First-principles data

Calculations on BiSbTe3 in P3m1 (+1.5% axial strain in the [11-20] direction) with rev-vdW-DF2 (remark: doubtful: the gap is so narrow that the bands may be crossed or inverted) yield a calculated band gap Eg of 0.06 eV. With DFT-PBE, we obtain for the scandium iron carbide Sc2Fe17C3 in R-3m a calculated band gap Eg of 0.00 eV. With r2SCANh, we obtain for the strontium titanium zirconium oxide Sr2TiZrO6 in P4/mmm a calculated band gap Eg of 3.59 eV. Calculations on LiCuHBr in R3m with DFT-PBE yield a calculated band gap Eg of 2.29 eV. Calculations on SnSi7 in P-4m2 with HSE06@PBE yield a calculated band gap Eg of 0.80 eV. In experiments on unstrained BN (hexagonal, P63/mmc), the band gap is 5.95 eV (single crystal, direct). Calculations on hexagonal BN (+2.4% axial strain in the [11-20] direction) with non-SCC DFTB+LJ (tight binding) yield a calculated band gap Eg of 3.38 eV. With PBEsol0, we obtain for Bi2FeAlO6 in R3 (+3% biaxial strain in the (0001) plane) (remark: not the ground state) a calculated band gap Eg of 3.75 eV. Calculations on MnNiP2S6 in C2 with HSE03 yield a calculated band gap Eg of 1.96 eV. With DFT-PBEsol, we obtain for the titanium molybdenum nitride TiMoN2 in Pmma a calculated band gap Eg of 0.00 eV. With rev-vdW-DF2, we obtain for the indium lithium oxide InLiO in Pma2 a calculated band gap Eg of 0.00 eV. As measured, AlF3 (R-3c) has a band gap of 11.0 eV (approximate value). Calculations on AlF3 in Pm-3m (started as R32) with HSE06@PBE yield a calculated band gap Eg of 9.78 eV. Calculations on ordered Mg0.25Cd0.75S in Amm2 (-3% axial strain in the [001] direction) with PBE+D3(BJ) yield a calculated band gap Eg of 1.44 eV. Calculations on the Mn-Ru-Pt-Ni compound MnRuPt3Ni3 in P4mm ((001) biaxial strain, ε = +3%) with DFT-PBEsol yield a calculated band gap Eg of 0.00 eV. In experiments on unstrained GaZnInO4 (R-3m), the band gap is 3.27 eV (powder, optical gap). Calculations on the gallium zinc indium oxide GaZnInO4 in R3m (at the lattice parameters of GaCdInO4) with B3LYP yield a calculated band gap Eg of 2.78 eV. With DFT-PBE, we obtain for HfTi3Si2Ge2 in Pm (-1% uniaxial strain along [100]) a calculated band gap Eg of 0.00 eV. With DFT-HSE06, we obtain for ordered Si0.5Sn0.5 in P63mc a calculated band gap Eg of 0.78 eV. With PBE+SOC, we obtain for a 2D slab of ZrSeTe (in-plane uniaxial ε = +1.6%, ⊥ shortest lattice translation) a calculated band gap Eg of 0.00 eV. In experiments on SrPbO3 (Pnma), the band gap is 1.76 eV (optical). With PBE0@PBE, we obtain for the strontium lead oxide SrPbO3 in Imma a calculated band gap Eg of 1.55 eV. Calculations on GeSiN2O in Cm ((001) biaxial strain, ε = -3.6%) with PBE0 yield a calculated band gap Eg of 6.53 eV. Calculations on the barium lead titanium oxide BaPbTi2O6 in Pmm2 (at the lattice parameters of BaPbZr2O6) with PBE+U yield a calculated band gap Eg of 2.24 eV. With DFT (LDA), we obtain for the silver copper germanide Ag5CuGe2 in Pm (at the lattice parameters of Ag5CuSn2) a calculated band gap Eg of 0.00 eV. With HSE06@PBE, we obtain for the cadmium platinum fluoride CdPtF6 in R-3m a calculated band gap Eg of 4.48 eV. Calculations on the Ce-Ni-Sn compound CeNiSn in P63/mmc (pressurized to 1 GPa) with DFT-PBEsol (remark: doubtful: the gap is so narrow that the bands may be crossed or inverted) yield a calculated band gap Eg of 0.04 eV. With DFT-PBE, we obtain for Ti3VO8 in P-4m2 (+0.8% uniaxial strain along [001]) a calculated band gap Eg of 0.00 eV.